orthorhombic Pb2HfZrO6 [Pmm2]
functional: DFT (PBEsol)
calculated band gap: 2.14 eV

orthorhombic CdZn2O3 [Imm2]
functional: DFT (PBE)
calculated band gap: 0.19 eV

tetragonal Sc3BN4 [I4/mmm]
functional: rVV10
calculated band gap: 0.00 eV

trigonal Ag2In3 [P-3m1]
functional: DFT (PBE)
calculated band gap: 0.00 eV

TaCr3Si4 [R3], +3% uniaxial strain along [0001], other dimensions held
functional: revPBE
calculated band gap: 0.00 eV

trigonal In2AlNAs2 [P3m1]
functional: LDA (VWN)
calculated band gap: 0.00 eV

trigonal ordered ZnS0.75Se0.25 [P3m1]
functional: GW (G0W0 from PBEsol)
calculated band gap: 2.67 eV

c-hafnium(IV) oxide
functional: HSE06@PBE
calculated band gap: 5.64 eV
experiment: HfO2 (phase not stated): band gap 5.6 eV

willemite-II Si3N4 [I-43d]
functional: HSE06@PBE
calculated band gap: 5.50 eV
experiment: Si3N4 (amorphous): band gap 5.0 eV (298 K)

Ta3NbO10 [Pm]
functional: PBE0@PBE
calculated band gap: 4.61 eV

monoclinic HfZrGe2O8 [P2], ε_biax = +1% in the (100) plane
functional: GW (G0W0 from PBE)
calculated band gap: 5.53 eV

tetragonal SnWTe8 [P422]
functional: DFT (r2SCAN)
calculated band gap: 0.00 eV

WC-type niobium(III) nitride, ε_biax = +0.5% in the (0001) plane
functional: DFT (r2SCAN)
calculated band gap: 0.00 eV
experiment: unstrained NbN (phase not stated): band gap 0 eV (a metal, no gap)

rhombohedral ordered W0.75Mo0.25O3 [R-3]
functional: DFT (r2SCAN)
calculated band gap: 0.67 eV

tetragonal ZrW2N3 [I4/mmm]
functional: DFT (r2SCAN)
calculated band gap: 0.00 eV

triclinic LiGaMo2O8 [P-1], ε_biax = -1.2% in the (010) plane
functional: hybrid DFT (HSE06)
calculated band gap: 4.90 eV

hexagonal ordered Mo0.75W0.25S2 [P-6m2]
functional: DFT (PBE)
calculated band gap: 0.76 eV

tetragonal ordered PbS0.5Se0.5 [P4/mmm], uniaxial strain ε = +2% along [001]
functional: HSE06@PBE
calculated band gap: 0.50 eV
experiment: unstrained PbS0.5Se0.5 (alloy, Fm-3m): band gap 0.33 eV (300 K)

tetragonal CsRbMnHgF6 [I-4m2]
functional: HSEsol
calculated band gap: 1.68 eV

monoclinic Pb7SSe3Te3 [Cm]
functional: vdW-DF-cx
calculated band gap: 0.59 eV

trigonal AuCuSn2 [P-3m1], uniaxial strain ε = +3% along [0001]
functional: LAK
calculated band gap: 0.00 eV

GaAl2PAs2 [P3m1], +1.5% biaxial strain in the (0001) plane
functional: HSE06@PBE
calculated band gap: 1.56 eV

MnCoNiGe [F-43m], on the lattice of MnRhNiGe
functional: DFT (PBEsol)
calculated band gap: 0.00 eV

MgZnO2 [P3m1], +3% biaxial strain in the (0001) plane
functional: DFT (r2SCAN)
calculated band gap: 2.19 eV
experiment: Mg0.5Zn0.5O (alloy): band gap 4.5 eV (film)

tetragonal Ba2ScNbO6 [P4/mmm], fixed Sr2ScNbO6 cell
functional: BLYP
calculated band gap: 0.60 eV

monoclinic CdMg3Se2Te2 [Pm]
functional: DFT (PBEsol)
calculated band gap: 1.14 eV

trigonal Ba3Si6N2O12 [P-3], ε = +2% along [1-100], all other strain components zero
functional: DFT (PBEsol)
calculated band gap: 4.58 eV
experiment: unstrained Ba3Si6N2O12 (P-3): optical gap 5.25 eV (powder, Tauc plot with exponent 1/2, diffuse reflectance)

orthorhombic ordered Sn0.5Si0.5O2 [Cmmm]
functional: PW91
calculated band gap: 1.86 eV

Ba2OsAlO6 [Fm-3m]
functional: LAK
remark: not the ground state; doubtful: a missing or small moment may come from starting with too little spin, or none
calculated band gap: 0.00 eV

MgPb2S2Se [Immm], -2.4% biaxial strain in the (001) plane
functional: revPBE
calculated band gap: 0.39 eV

BiPb2TaO6 [Amm2]
functional: hybrid DFT (HSE06)
calculated band gap: 2.65 eV

Cd2MgS2Se [P3m1]
functional: GLLB-SC
calculated band gap: 2.24 eV